{"compound": "Sn4S7Te", "space_group": "R3m, rhombohedral", "system": "In incorporated on the Sn sublattice (In_Sn) (next to 6 S), 1/8 substitution", "method": "PBEsol", "cell parameter a [angstrom]": 7.519, "cell length c [angstrom]": 17.74, "average distance from the dopant site to its 6 nearest neighbors [angstrom]": 2.629, "change in cell volume per atom [%]": -0.814}
{"compound": "rhombohedral KNbO3", "space_group": "R3m", "system": "Ti substituting for Nb, 1 in 7", "method": "PBE", "cell parameter a [angstrom]": 5.719, "cell length c [angstrom]": 7.030, "average distance from the dopant site to its 3 nearest neighbors [angstrom]": 1.873, "change in cell volume per atom [%]": -0.968}
{"compound": "GaAl2As3", "space_group": "Imm2", "system": "P substituting for As (next to 2 Al and 2 Ga), 1 in 15", "method": "PBEsol", "cell parameter a [angstrom]": 4.002, "lattice parameter b [angstrom]": 12.01, "cell length c [angstrom]": 5.659, "average distance from the dopant site to its 4 nearest neighbors [angstrom]": 2.384, "change in cell volume per atom [%]": -0.801}
{"compound": "hexagonal pentatitanium trisilicide", "observed": "a = 7.448 Å (Mn5Si3 type)", "method": "r2SCAN", "cell parameter a [angstrom]": 7.450, "cell length c [angstrom]": 5.118}
{"compound": "MnS2", "space_group": "Pa-3", "method": "PBE", "cell parameter a [angstrom]": 5.519}
{"compound": "GaInN2", "space_group": "P3m1, trigonal", "method": "PBEsol", "cell parameter a [angstrom]": 3.354, "cell length c [angstrom]": 5.500}
{"compound": "Mg2Zn2SiGeS8", "space_group": "C2/m, monoclinic", "method": "r2SCAN", "cell parameter a [angstrom]": 12.55, "lattice parameter b [angstrom]": 7.250, "cell length c [angstrom]": 7.227}
{"compound": "rutile (titania)", "observed": "a = 4.594, c = 2.959 Å (diffraction), density 4.24 g/cm³ (rutile)", "method": "r2SCAN", "cell parameter a [angstrom]": 4.602, "cell length c [angstrom]": 2.961, "crystal density [g/cc]": 4.230, "average distance from each atom to its closest neighbor [angstrom]": 1.952, "shortest interatomic distance [angstrom]": 1.952}
{"compound": "Mg4AsCl5", "space_group": "P31m, trigonal", "method": "PBEsol", "cell parameter a [angstrom]": 7.481, "cell length c [angstrom]": 5.135}
{"compound": "AgBS2", "space_group": "I-42d, tetragonal", "method": "PBE", "cell parameter a [angstrom]": 5.490, "cell length c [angstrom]": 8.693}
{"compound": "NbSe2Br2", "space_group": "P-1, triclinic", "observed": "a = 6.66, b = 6.72 Å (on the paper's own axes)", "method": "PBE+D3(BJ)", "cell parameter a [angstrom]": 6.617, "lattice parameter b [angstrom]": 6.704, "cell length c [angstrom]": 7.303, "crystal density [g/cc]": 5.383, "average distance from each atom to its closest neighbor [angstrom]": 2.543, "average layer spacing d_avg [angstrom]": 6.565}
{"compound": "MnBi2Te4", "space_group": "R-3m, rhombohedral", "observed": "a = 4.334, c = 40.91 Å (diffraction)", "method": "PBE+D3(BJ)", "cell parameter a [angstrom]": 4.280, "cell length c [angstrom]": 40.34, "crystal density [g/cc]": 7.654, "average distance from each atom to its closest neighbor [angstrom]": 2.975, "average layer spacing d_avg [angstrom]": 13.45}
{"compound": "Ge3C5", "space_group": "P-43m, cubic", "system": "As incorporated on the Ge sublattice (As_Ge), 1/24 substitution", "method": "PBE", "cell parameter a [angstrom]": 4.365, "average distance from the dopant site to its 4 nearest neighbors [angstrom]": 1.963, "change in cell volume per atom [%]": 0.225}
{"compound": "Nb6BiSb", "space_group": "Pm-3, cubic", "method": "r2SCAN", "cell parameter a [angstrom]": 5.315}
{"compound": "beta-Ag2Te", "space_group": "P21/c", "system": "P substituting for Te, 1 in 8", "method": "PBEsol", "cell parameter a [angstrom]": 7.737, "lattice parameter b [angstrom]": 4.442, "cell length c [angstrom]": 8.841, "average distance from the dopant site to its 8 nearest neighbors [angstrom]": 2.677, "change in cell volume per atom [%]": -1.753}
{"compound": "Na3Sn", "space_group": "I4/mmm", "system": "Bi substituting for Sn, 1 in 8", "method": "PBEsol", "cell parameter a [angstrom]": 4.862, "cell length c [angstrom]": 9.301, "average distance from the dopant site to its 12 nearest neighbors [angstrom]": 3.393, "change in cell volume per atom [%]": 0.293}